GGA-PBE run on Ge1 Si6 Sn1 (space group No. 160), (0001) plane strained biaxially by +2.4% finished: strain component in the direction normal to (0001) = -0.993 %
GFN1-xTB (tight binding) run on As1 In2 P1 (space group No. 115) (remark: without LO-TO splitting) finished: ω_max(Γ) = 327 cm^-1
vdW-DF2 run on As1 O5 V1 (space group No. 2), (001) plane strained biaxially by +3% finished: cell volume per atom = 17 Å³/atom; vs expt.: unstrained As1 O5 V1 (P21/c): volume 11.92 Å³/atom (298 K, diffraction)
HSE06@PBE run on Hf1 S1 Se1 (space group No. 156), uniaxial strain ε = -3% along [0001] finished: computed band-gap energy = 1.3 eV